DFT results

InGa6Sb7 (R3m); PET-OMat-S (machine-learned potential); V/N 30.9 A^3/atom
HfZr2PtAu2Al3 (Amm2), biaxially strained by -4.5% in the (001) plane; SevenNet-0 (machine-learned potential); V/N 18.3 A^3/atom
MgTaCo6 (P4/mmm); SevenNet-0 (machine-learned potential); V/N 12.1 A^3/atom
Rh7Li (Fm-3m); MS-PBEl; V/N 13.4 A^3/atom
AgNaIn2S4 (I-42m); DFT (r2SCAN); V/N 25.4 A^3/atom
A-type plutonium sesquioxide; DFT (r2SCAN); V/N 14.7 A^3/atom; vs expt.: volume = 15.21 Å³/atom (diffraction)
BaCd2P2 (P-3m1); PET-OMAD-S (machine-learned potential); V/N 24.8 A^3/atom
La2Fe2CoPtB4 (C222); DFT (r2SCAN); V/N 14.1 A^3/atom
BaMnOsO6 (P312), parallel magnetic moments; DFT (PBEsol); V/N 14.1 A^3/atom
VSn3S5Se3 (Cm); SevenNet-0 (machine-learned potential); V/N 24.6 A^3/atom
NiAg2Cu4 (R3m), 15 GPa; DFT (PBEsol); V/N 11.9 A^3/atom
Sn3Ge2 (Imm2), -0.5% uniaxial strain along [001]; DFT (r2SCAN); V/N 29.9 A^3/atom
ordered Mg0.5Hg0.25Cd0.25Te (P3m1); MACE-MPA-0 (machine-learned potential); V/N 35.8 A^3/atom
tetragonal yttrium dicarbide (I4/mmm), -1% [110] uniaxial strain; DFT (PBEsol); V/N 13.3 A^3/atom; vs expt.: unstrained YC2 (I4/mmm): volume = 13.95 Å³/atom (diffraction)
ordered Cd0.5Zn0.5S0.75Te0.25 (R3m); Stillinger-Weber (force field); V/N 24.0 A^3/atom
wurtzite-stannite copper cadmium germanium sulfide (Pmn2_1), -0.8% [001] uniaxial strain; hybrid DFT (HSE06); V/N 20.0 A^3/atom; vs expt.: unstrained Cu2CdGeS4 (Pmn21): volume = 19.85 Å³/atom (diffraction)